According to GGA-PBE, SmHfSi (space group I4/mmm) (at a pressure of 3 GPa) has an a-axis lattice constant of 4.153 Å, a c-axis lattice parameter of 15.92 Å, a ρ of 8.633 g/cm^3, a ⟨d_NN⟩ of 2.907 Å, a distance from silicon to the closest atom in its first coordination shell of 2.814 Å and a maximum first-shell Si–neighbour separation r_max of 3.188 Å.
At the GGA-PBE level, OsPAs (space group Pmn21) (at a pressure of 2 GPa) shows an a-axis lattice constant of 2.983 Å, a lattice parameter b of 5.298 Å, a c-axis lattice parameter of 6.075 Å, a ρ of 10.24 g/cm^3, a ⟨d_NN⟩ of 2.354 Å and a distance from osmium to the closest atom in its first coordination shell of 2.340 Å.
At the GGA-PBEsol level, RuNiGaAl (space group P4mm) shows an a-axis lattice constant of 2.987 Å, a c-axis lattice parameter of 5.653 Å, a ρ of 8.446 g/cm^3, a ⟨d_NN⟩ of 2.531 Å, a distance from nickel to the closest atom in its first coordination shell of 2.519 Å and a maximum first-shell Ni–neighbour separation r_max of 2.987 Å.
At the GGA-PBEsol level, TaNb3Se8 (space group P2/m) (+1.5% strain applied along the [100] axis) shows an a-axis lattice constant of 5.829 Å, a lattice parameter b of 3.391 Å, a c-axis lattice parameter of 12.99 Å, a ρ of 7.059 g/cm^3, a ⟨d_NN⟩ of 2.548 Å and a distance from niobium to the closest atom in its first coordination shell of 2.547 Å.
According to GGA-PBEsol, BaPb (space group Cmcm) (under biaxial strain of +1.6% in the (001) plane) has an a-axis lattice constant of 5.393 Å, a lattice parameter b of 12.87 Å, a c-axis lattice parameter of 4.744 Å, a ρ of 6.947 g/cm^3, a ⟨d_NN⟩ of 3.383 Å and a distance from lead to the closest atom in its first coordination shell of 3.103 Å. Experiment gives BaPb (Cmcm) a = 5.29, b = 12.6, c = 4.78 Å (on the paper's own axes).
At the GGA-PBEsol level, Zr2TaCo2Si3 (space group Cmc21) (under biaxial strain of +0.8% in the (001) plane) shows an a-axis lattice constant of 3.763 Å, a lattice parameter b of 9.949 Å, a c-axis lattice parameter of 12.57 Å, a ρ of 7.979 g/cm^3, a ⟨d_NN⟩ of 2.416 Å and a distance from zirconium to the closest atom in its first coordination shell of 2.621 Å.
At the GGA-PBE level, BST 50/50 (BaSrTi2O6) (space group Fm-3m) shows an a-axis lattice constant of 7.979 Å, a ρ of 5.449 g/cm^3 and a ⟨d_NN⟩ of 2.160 Å.
At the GGA-PBE level, lead ferrotantalate (Pb2FeTaO6) (space group Pmm2) (at a pressure of 1.5 GPa) shows an a-axis lattice constant of 3.970 Å, a lattice parameter b of 8.239 Å, a c-axis lattice parameter of 4.015 Å, a ρ of 9.448 g/cm^3, a ⟨d_NN⟩ of 2.067 Å and an average distance from the Fe site to its 5 nearest neighbors of 2.026 Å.